At the PBE+D3(BJ) level, rhombohedral ordered In$_{0.5}$Ga$_{0.5}$Se in R3m shows an average volume per atom of 26.8 Å3/atom.
At the WC level, cubic CdO in F$\bar{4}$3m shows an average volume per atom of 16.2 Å3/atom. Experimentally, CdO (Fm-3m) has a volume of 12.94 Å³/atom (diffraction).
At the PBE level, trigonal RuCo$_2$ in P$\bar{3}$m1 shows an average volume per atom of 12.0 Å3/atom.
According to r²SCAN, SnGe3Si8 in Cm has an average volume per atom of 21.8 Å3/atom.
According to MACE-MPA-0 (machine-learned potential), Ga4AlIn3P8 in Pm has an average volume per atom of 23.0 Å3/atom.
At the PBEsol level, α-PbF$_2$ shows an average volume per atom of 15.7 Å3/atom. Experimentally, it has a volume of 16.01 Å³/atom (diffraction).
At the PW91 level, Cr4MnVO8 in F-43m (remark: not the ground state) shows an average volume per atom of 10.8 Å3/atom.
At the r²SCAN level, Ca3MgF8 in Pm-3m shows an average volume per atom of 12.6 Å3/atom.
At the r²SCAN level, AlAs shows an average volume per atom of 22.9 Å3/atom. As measured, it has a volume of 22.67 Å³/atom (diffraction).
At the PET-OMat-S (machine-learned potential) level, tetragonal Pt$_2$Ni$_2$SiGe$_3$ in I4mm shows an average volume per atom of 14.6 Å3/atom.
According to MACE-MPA-0 (machine-learned potential), trigonal K$_2$Pb$_2$PSb in P3m1 has an average volume per atom of 36.2 Å3/atom.
At the PBEsol level, rhombohedral Gd$_2$O$_3$ in R$\bar{3}$c shows an average volume per atom of 15.0 Å3/atom. In the lab, Gd2O3 (Ia-3) shows a volume of 15.70 Å³/atom (diffraction).
According to MACE-MPA-0 (machine-learned potential), tetragonal Sr$_2$ZrSnO$_6$ in P4/mmm has an average volume per atom of 14.3 Å3/atom.
At the rev-vdW-DF2 level, monoclinic WMo$_3$S$_5$Se$_3$ in Pm shows an average volume per atom of 19.0 Å3/atom.
According to PBE, hexagonal ZrTi$_2$ in P6/mmm has an average volume per atom of 19.5 Å3/atom.
At the PET-OMat-S (machine-learned potential) level, CaGa2As2 in R-3m shows an average volume per atom of 23.7 Å3/atom.